Q: What does HSE06 give for ordered Hf0.75Zr0.25O2 in P1?
A: The calculated VBM–CBM gap is 5.78 eV.

Measurements on ZrO2 (tetragonal, P42/nmc) find a smallest direct gap of 5.87 eV (film, nanostructure, 5 nm layers in Al2O3 nanolaminate, Al2O3 absorption subtracted, optical transmission and reflection).
Task: estimate the HSE06 result for tetragonal zirconia.
Answer: calculated direct gap Eg^dir 5.80 eV

Q: What does HSE06 give for HfWRe2N6 in Amm2?
A: The calculated VBM–CBM gap is 0.43 eV.

Task: estimate the r2SCAN result for a (101)-oriented Pt2B surface in Pnnm.
Answer: work function 5.47 eV

Task: estimate the r2SCAN+rVV10 result for KTlSe in Pmn21.
Answer: volume 34.5 Å³ per atom

Task: estimate the r2SCAN result for Zr2AsSe in P4/mmm.
Answer: bulk modulus B 121 GPa

Task: estimate the HSE06, on the structure from r2SCAN+U, of the electrons alone, at long wavelengths result for CaCo3Ti4O12 in R3.
Answer: refraction index 2.356 and refractive index anisotropy (Δn) 0.027

Q: What does HSE06 give for CaCu2O2 in I41/amd?
A: The calculated direct gap Eg^dir is 2.75 eV.

Task: estimate the r2SCAN+rVV10 result for TlBi3Te2 in P-3m1.
Answer: formation enthalpy -0.16 eV atom⁻¹

Q: What does r2SCAN give for VCoB3 in Cmcm?
A: The mass density is 6.14 g/cm^3, the energy relative to the most stable decomposition products is -4 meV atom⁻¹, the cohesive energy is 6.17 eV atom⁻¹ and the N(EF) is 0.34 per eV per atom.

Q: What does r2SCAN+rVV10 give for ordered Sn0.75Ge0.25Se2 in P-3m1?
A: The calculated direct gap Eg^dir is 0.67 eV.

Task: estimate the Ziman's formula (on r2SCAN's electron-phonon coupling, with PBEsol's spin-orbit correction) result for PtTe2 (platinum ditelluride) in P-3m1 (spin-orbit: if heavy).
Answer: (1/ρ)(dρ/dT) of the phonon-limited resistivity at room temperature in r2SCAN with any SOC correction 0.349 % per K

Task: estimate the AMSET without the carriers' screening of phonons (r2SCAN's bands fitted to HSE06's, with spin-orbit coupling) result for Sr3LuBi3 in R3c.
Answer: AMSET electron drift mobility at T = 600 K 15 cm² V⁻¹ s⁻¹, (S²σ)_max (n-type, T = 600 K, AMSET) 7.3 μW/(cm K²), AMSET thermopower at n = 10¹⁹ cm⁻³ and T = 600 K -344 uV/K, peak n-type ZT at 600 K with an assumed lattice thermal conductivity 0.36, μe (AMSET, 600 K, second-best axis) 8 cm² V⁻¹ s⁻¹ and intrinsic electron–polar-phonon scattering rate at 600 K 164.6 per ps

Q: What does r2SCAN give for LuMgZn2 in Fm-3m?
A: The volume is 18.6 Å³ per atom.

Task: estimate the r2SCAN+U result for Ni5O8 in P63mc.
Answer: total magnetic moment per atom 0.00 μB per atom

Q: What does QSGW give for B3O2F5 in P21?
A: The lowest direct quasiparticle bandgap at the QSGW level is 15.21 eV.

In experiments on TaB (Cmcm), the bulk modulus is 302 GPa (compression measurement).
Task: estimate the r2SCAN result for TaB (tantalum monoboride) in Pnma.
Answer: bulk modulus B 301 GPa

Q: What does r2SCAN+rVV10 give for (C2H6)(CH4)(HCl)2(PBrF2) in P1?
A: The formation enthalpy is -0.59 eV atom⁻¹.

Q: What does r2SCANh give for GaVO4 (gallium vanadate) in C2/m?
A: The total magnetic moment per atom is 0.00 μB per atom.

Task: estimate the r2SCAN result for Bi4Ru3IrO14 in R-3m.
Answer: volume 12.5 Å³ per atom

Q: What does r2SCANh give for LuAu2ScSe2S2 in Pmc21?
A: The static k value is 14.0.

Q: What does revTPSS give for ZrRuTe in F-43m?
A: The formation enthalpy is -0.68 eV atom⁻¹.

Task: estimate the r2SCAN result for NaTaO2 in R3m.
Answer: volume 10.9 Å³ per atom

Q: What does Boltzmann equation in r2SCAN give for Tm3O4F in R-3m (temperature: 300)?
A: The Tr(κL)/3 (r2SCAN, T = 300 K) is 3.28 W/(m·K), the average frequency-normalised phonon broadening at room temperature at the r2SCAN level is 3.7 % and the Wigner coherence term as a fraction of the total lattice thermal conductivity at room temperature (r2SCAN, Boltzmann transport) is 30.91 %.